DFT results

sphalerite ZnSe
functional: r2SCAN+rVV10, at 300 K with vibrations
mean atomic volume at T = 300 K (r²SCAN, lattice vibrations included): 22.61 Å³/atom
measured: volume = 22.55 Å³/atom (diffraction)

CoNiBeSi (F-43m)
functional: r2SCAN, at 300 K with vibrations
mean atomic volume at T = 300 K (r²SCAN, lattice vibrations included): 9.83 Å³/atom

Al4Si7P5 (P-4m2)
functional: r2SCAN, at 300 K with vibrations
mean atomic volume at T = 300 K (r²SCAN, lattice vibrations included): 20.25 Å³/atom

monoclinic Eu₂SiO₄ (P2₁/c, monoclinic)
functional: r2SCAN, at 300 K with vibrations
mean atomic volume at T = 300 K (r²SCAN, lattice vibrations included): 14.01 Å³/atom
measured: Eu2SiO4 (Pnma): volume = 14.10 Å³/atom (diffraction)

monoclinic NdCo₂B₂ (P2₁/c, monoclinic)
functional: r2SCAN, at 300 K with vibrations
mean atomic volume at T = 300 K (r²SCAN, lattice vibrations included): 12.59 Å³/atom
measured: NdCo2B2 (P-1): volume = 12.69 Å³/atom (300 K, diffraction)

half-Heusler HfIrSb (F4̄3m, cubic)
functional: r2SCAN, at 300 K with vibrations
mean atomic volume at T = 300 K (r²SCAN, lattice vibrations included): 20.96 Å³/atom

cubic CsKMg₂F₆ (Pm3̄m, cubic)
functional: r2SCAN, at 300 K with vibrations
mean atomic volume at T = 300 K (r²SCAN, lattice vibrations included): 14.03 Å³/atom

cubic Mg₃Rh₄As (Im3̄m, cubic)
functional: r2SCAN, at 300 K with vibrations
mean atomic volume at T = 300 K (r²SCAN, lattice vibrations included): 14.37 Å³/atom

WC-type MoP
functional: r2SCAN, at 300 K with vibrations
mean atomic volume at T = 300 K (r²SCAN, lattice vibrations included): 14.52 Å³/atom
measured: volume = 14.35 Å³/atom (diffraction)

monoclinic BaB₂C₅ (C2, monoclinic)
functional: r2SCAN, at 300 K with vibrations
mean atomic volume at T = 300 K (r²SCAN, lattice vibrations included): 13.49 Å³/atom

orthorhombic AuAl₉ (Cmcm, orthorhombic)
functional: r2SCAN, at 300 K with vibrations
mean atomic volume at T = 300 K (r²SCAN, lattice vibrations included): 16.99 Å³/atom

tetragonal BaCu₂Se₂ (I4/mmm, tetragonal)
functional: r2SCAN, at 300 K with vibrations
mean atomic volume at T = 300 K (r²SCAN, lattice vibrations included): 22.05 Å³/atom
measured: volume = 21.52 Å³/atom (diffraction)

rock salt YbTe
functional: r2SCAN+rVV10, at 300 K with vibrations
mean atomic volume at T = 300 K (r²SCAN, lattice vibrations included): 30.58 Å³/atom
measured: volume = 32.31 Å³/atom (diffraction)

orthorhombic ScCoB₂ (Pnma, orthorhombic)
functional: r2SCAN, at 300 K with vibrations
mean atomic volume at T = 300 K (r²SCAN, lattice vibrations included): 10.13 Å³/atom

xenotime YPO4 (I41/amd)
functional: r2SCAN, at 300 K with vibrations
mean atomic volume at T = 300 K (r²SCAN, lattice vibrations included): 12.06 Å³/atom
measured: volume = 11.94 Å³/atom (diffraction)

rock salt ZnO
functional: r2SCAN, at 300 K with vibrations
mean atomic volume at T = 300 K (r²SCAN, lattice vibrations included): 9.87 Å³/atom
measured: ZnO (P63mc): volume = 11.90 Å³/atom (298 K, diffraction)

tetragonal Rb₄Au₂O (I4/mmm, tetragonal)
functional: r2SCAN, at 300 K with vibrations
mean atomic volume at T = 300 K (r²SCAN, lattice vibrations included): 38.18 Å³/atom

tetragonal Be₂SiS₄ (I4̄2m, tetragonal)
functional: r2SCAN, at 300 K with vibrations
mean atomic volume at T = 300 K (r²SCAN, lattice vibrations included): 17.29 Å³/atom

rhombohedral Li₂Tm₂Zn₁₅ (R3̄m, rhombohedral)
functional: r2SCAN, at 300 K with vibrations
mean atomic volume at T = 300 K (r²SCAN, lattice vibrations included): 15.60 Å³/atom

Sn3Si (F-43m)
functional: r2SCAN, at 300 K with vibrations
mean atomic volume at T = 300 K (r²SCAN, lattice vibrations included): 31.39 Å³/atom

cubic NiP₃ (Im3̄, cubic)
functional: r2SCAN, at 300 K with vibrations
mean atomic volume at T = 300 K (r²SCAN, lattice vibrations included): 14.95 Å³/atom
measured: volume = 14.92 Å³/atom (diffraction)

orthorhombic Fe₄ZnB₄ (Immm, orthorhombic)
functional: r2SCAN, at 300 K with vibrations
mean atomic volume at T = 300 K (r²SCAN, lattice vibrations included): 8.82 Å³/atom

tetragonal LaRu₂P₂ (I4/mmm, tetragonal)
functional: r2SCAN, at 300 K with vibrations
mean atomic volume at T = 300 K (r²SCAN, lattice vibrations included): 17.94 Å³/atom

orthorhombic ErCo₃Si₂ (Imma, orthorhombic)
functional: r2SCAN, at 300 K with vibrations
mean atomic volume at T = 300 K (r²SCAN, lattice vibrations included): 13.21 Å³/atom